DFT results

At the SevenNet-l3i5 (machine-learned potential) level, CuZrF6 (copper(II) hexafluorozirconate) in P21/c shows a Hill-averaged shear modulus G_H of 13.60 GPa, a Young's modulus (Voigt–Reuss–Hill average) of 33.34 GPa, a maximum zone-centre vibrational frequency of the computational cell of 631.1 cm-1, a total energy with respect to the P-1-ordered phase of 128.2 meV per atom, a Hill-averaged Poisson ratio of 0.225 and a polycrystalline P-wave velocity of 3.192 km s⁻¹.
At the PBEsol+DMFT level, Zr2V2C3N in R-3m shows a largest paramagnetic-state d-shell local moment at long times of 0.334 Bohr magnetons, a maximum short-time (τ = 0) d-shell moment of 1.786 Bohr magnetons and an effective mass enhancement of 1.330.
At the r2SCAN meta-GGA level, VCoSi in Pnma (+1% isotropic strain within the (010) plane) shows an a-axis lattice constant of 5.990 Å, a lattice parameter b of 3.479 Å, a cell length c of 6.839 Å, a crystal density of 6.429 g/cm^3, a mean nearest-neighbour (NN) spacing of 2.318 Å and a shortest Si–neighbor distance in the first coordination shell of 2.226 Å. When VCoSi (Pnma) is measured, a = 5.954, b = 3.596, c = 6.856 Å (293 K, diffraction, on the paper's own axes).
According to HSE06 hybrid DFT, Sr3ZnO4 in Amm2 (lattice parameters set to Ba3ZnO4 values) has a calculated electronic band gap of 2.88 eV.
According to DFT (PBEsol), Zr4MoN5 in R-3m has an average DOS within approximately ±0.2 eV of the Fermi level of 0.444 states/eV per atom.
According to PBEsol+U+SOC, GdLiS2 in R-3m (on the lattice of GdInS2) has a net spin moment of 1.74 μB/atom.
At the GAM level, Mg2NiGaO6 in R3 (-1% isotropic strain within the (0001) plane) shows a net spin moment of 0.10 μB/atom.
At the DFT (PBEsol) level, AlGeTaO6 in P42nm shows an E_form of -2.58 eV atom⁻¹.